We ran GGA-PBEsol on trigonal LuYO3 (No. 156) (+1% uniaxial strain parallel to [11-20]) and found that its calculated Eg^dir is 4.396 eV.
When zinc-blende SiGe (F-43m) (+1.6% biaxial strain in the (001) plane, other dimensions held) is calculated with HSE06@PBE, the calculated Eg^dir is 2.050 eV.
When tetragonal ordered Hf0.75Zr0.25O2 (No. 115) (at a pressure of 12 GPa) is calculated with HSE03, the calculated Eg^dir is 5.803 eV.
When corundum-type In2S3 is calculated with HSE06@PBE, the calculated Eg^dir is 1.867 eV. In the lab, In2S3 (β, I41/amd) shows a smallest direct gap of 2.03 eV (300 K, optical).
When hexagonal La2O3 (No. 164) is calculated with WC, the calculated Eg^dir is 3.877 eV. As measured, La2O3 (C-form, Ia-3) has an optical gap of 5.6 eV (film, onset of strong absorption, UV absorption edge).
When HfZrSn2S8 (C2/m) (+1% uniaxial strain along [010]) is calculated with HSE06@PBE, the calculated Eg^dir is 1.132 eV.
When B1 MgO (under biaxial strain of -2.4% in the (001) plane, other dimensions fixed) is calculated with GGA-PBE, the calculated Eg^dir is 4.926 eV. In the lab, unstrained MgO (rock-salt, Fm-3m) shows a band gap of 7.8 eV (approximate).
When monoclinic ordered Si2.5Ge0.5N4 (No. 6) is calculated with r2SCAN meta-GGA, the calculated Eg^dir is 4.655 eV.
When monoclinic YScIn2N4 (No. 8) is calculated with GGA-PBE, the calculated Eg^dir is 1.254 eV.
When tetragonal ordered W0.5Mo0.5O3 (No. 99) is calculated with r2SCAN meta-GGA, the calculated Eg^dir is 0.381 eV.
We ran GFN1-xTB (tight binding) on a sheet of ordered W0.5Mo0.5Se2 (uniaxially strained by +0.75% along a shortest lattice vector) and found that its calculated Eg^dir is 1.602 eV.
When rhombohedral In2O3 is calculated with HSE06@PBE, the calculated Eg^dir is 2.711 eV. In experiments on In2O3 (Ia-3), the band gap is 2.6 eV.
We ran vdW-DF-cx on trigonal InScO3 (No. 156) (biaxially strained by -1.2% in the (11-20) plane) and found that its calculated Eg^dir is 2.199 eV.
When trigonal YGe2SbTe5 (No. 156) (biaxially strained by +1.5% in the (0001) plane) is calculated with GLLB-SC, the calculated Eg^dir is 0.872 eV.
We ran GGA-PBE on cubic NaTaO3 (No. 221) (+3% [110]/[001] shear strain) and found that its calculated Eg^dir is 2.975 eV. Measurements on unstrained NaTaO3 (orthorhombic perovskite, Pnma) find a band gap of 4.0 eV.
When wolframite-type ScTaO4 (P2/c) (-3% biaxial strain in the (001) plane) is calculated with HSE06 hybrid DFT, the calculated Eg^dir is 5.809 eV.
We ran PBE0@PBE on orthorhombic tridymite (SiO2) (C2221) (+3.38% shear strain between [001] and [010]) and found that its calculated Eg^dir is 8.064 eV. Experimentally, unstrained SiO2 (P42/mnm) has an optical gap of 8.75 eV (single crystal, 290 K, optical absorption threshold).
We ran HSEsol on 1T-PtS2 and found that its calculated Eg^dir is 1.558 eV.
We ran HSE06@PBE on rhombohedral Sr2NF (No. 166) and found that its calculated Eg^dir is 2.555 eV.
We ran r2SCAN+rVV10 on Rb2Pd3S4 (Fmmm) and found that its calculated Eg^dir is 1.446 eV.
We ran GFN1-xTB (tight binding) on 3C-SiC (No. 216) (under biaxial strain of +3% in the (111) plane, other dimensions fixed) and found that its calculated Eg^dir is 3.651 eV. In the lab, unstrained SiC (3C, F-43m) shows a smallest direct gap of 6.0 eV (298 K).
We ran WC on HfZrO4 (P-4m2) (at 5 GPa) and found that its calculated Eg^dir is 4.340 eV.
When portlandite CaH2O2 (biaxially strained by +1.5% in the (0001) plane) is calculated with GW (G0W0@PBE), the calculated Eg^dir is 6.693 eV.
We ran revPBE+D3(BJ) on willemite-II Si3N4 and found that its calculated Eg^dir is 4.263 eV. Measurements on Si3N4 (Fd-3m) find a band gap of 5.05 eV.
When monoclinic ordered BeCdSe0.5Te1.5 (No. 5) is calculated with HSE06 hybrid DFT, the calculated Eg^dir is 2.426 eV.
We ran HSE06@PBE on orthorhombic ordered Ba0.5Ca0.5ZrO3 (No. 25) and found that its calculated Eg^dir is 5.521 eV.
When alpha-LiAlO2 (No. 166) (under biaxial strain of +2.4% in the (0001) plane, other dimensions fixed) is calculated with HSE06@PBE, the calculated Eg^dir is 7.718 eV.
When trigonal LuCuAsI (No. 156) (at the lattice parameters of LuCuPI) is calculated with HSE06 hybrid DFT, the calculated Eg^dir is 2.097 eV.
We ran AM05 on tetragonal ordered CsTa0.5Nb0.5O3 (No. 123) and found that its calculated Eg^dir is 1.329 eV.
When a sheet of In2ClBr is calculated with WC, the calculated Eg^dir is 2.451 eV.
We ran SCAN on monoclinic Ta2NbVO10 (No. 6) (+1.5% uniaxial strain parallel to [001]) and found that its calculated Eg^dir is 1.889 eV.
We ran GGA-PBEsol on anatase (TiO2) (+2% uniaxial strain parallel to [110]) and found that its calculated Eg^dir is 2.397 eV. Measurements on unstrained TiO2 (anatase, I41/amd) find a smallest direct gap of 3.98 eV (experiment quoted from earlier work).